tetragonal barium tungstate, under +1.2% shear between [110] and [001] by HLE17 -> calculated band gap 4.90 eV
L12 ZnPt3 in Pm-3m, no. 221, same cell size and shape as MnPt3 by r²SCAN -> calculated band gap 0.00 eV
MgZn2Se3 in Pmn21, no. 31 by DD-PBE0 -> calculated band gap 2.80 eV
Nb3W2Mo in P2/m, no. 10 by HSE -> calculated band gap 0.00 eV
Pd3In in Pm-3m, no. 221, ε_[110] = -0.8%, uniaxial by mBEEF -> calculated band gap 0.00 eV
pyrite-type GeN2 by HSE -> calculated band gap 3.88 eV
InSnSb in F-43m by PBEsol+D3(BJ) -> calculated band gap 0.00 eV
BeAgAuGeS4 in I-4, no. 82 by SG4 -> calculated band gap 0.36 eV
Ca2AgGa in Fm-3m, no. 225 by r²SCAN -> calculated band gap 0.00 eV
MgAu2Se4 in I41/a, no. 88 by optPBE-vdW -> calculated band gap 0.21 eV
GeBi2Te4 in R-3m, no. 166, ε_[1-100] = +1.5%, uniaxial by HSE -> calculated band gap 0.97 eV; vs observed: unstrained GeBi2Te4 (trigonal, R-3m): band gap = 0.19 eV
Hf2VPt in Fm-3m by GGA-PBEsol -> calculated band gap 0.00 eV
LuPtP in Amm2, no. 38 by HSE -> calculated band gap 0.00 eV
LaGa2Al4 in Cmmm, no. 65 by HSE -> calculated band gap 0.00 eV
BaSrMgP2 in Cmc21, no. 36 by HSE -> calculated band gap 1.70 eV
lithium hydride in R3m, no. 160 by TPSS -> calculated band gap 3.58 eV
K4SeTe in R-3m, no. 166, same cell size and shape as Rb4SeTe by HSE -> calculated band gap 2.46 eV
SrThCl6 in R-3, +0.75% shear strain between [11-20] and [0001] by MS0 -> calculated band gap 5.27 eV
Sr2Sn4TeS5 in C2, no. 5 by AM05 -> calculated band gap 0.68 eV
Hg4S2SeTe in Cm, no. 8 by AM05 -> calculated band gap 0.00 eV
gray As in R-3m by HISS -> calculated band gap 0.00 eV; vs observed: As (grey amorphous): band gap = 1.2 eV (300 K)
Be2ZnCdSe4 in Pm by GGA-PBEsol -> calculated band gap 1.74 eV
Zn4LaCd in P4/mmm, no. 123 by HSE -> calculated band gap 0.00 eV
BaSrIrGa in R3m, no. 160 by HSE -> calculated band gap 0.00 eV
SrScAg2 in P4/mmm, no. 123 by HSEsol -> calculated band gap 0.00 eV
Mg2AlGa3O8 in Cm, no. 8 by HSE -> calculated band gap 5.15 eV
cobalt phosphoselenide in P213, no. 198 by r²SCAN -> calculated band gap 1.10 eV
Cs2HgS2 in I4/mmm, no. 139 by HSE -> calculated band gap 3.11 eV
lanthanum vanadate in I41/a, no. 88, same cell size and shape as LaTaO4 by DD-r²SCANH+SOC -> calculated band gap 5.43 eV; vs observed: unstrained LaVO4 (monoclinic monazite, P21/c): band gap = 3.5 eV (powder)
Ti2Ni3 in C2/m by AM05 -> calculated band gap 0.00 eV
NaLiO in Cmmm, no. 65 by GGA-PBEsol -> calculated band gap 1.46 eV
stannic oxide in Pbca, no. 61, under biaxial strain of +0.5% in the (001) plane by rev-vdW-DF2 -> calculated band gap 0.85 eV; vs observed: unstrained SnO2 (P42/mnm): band gap = 3.6 eV (300 K, optical)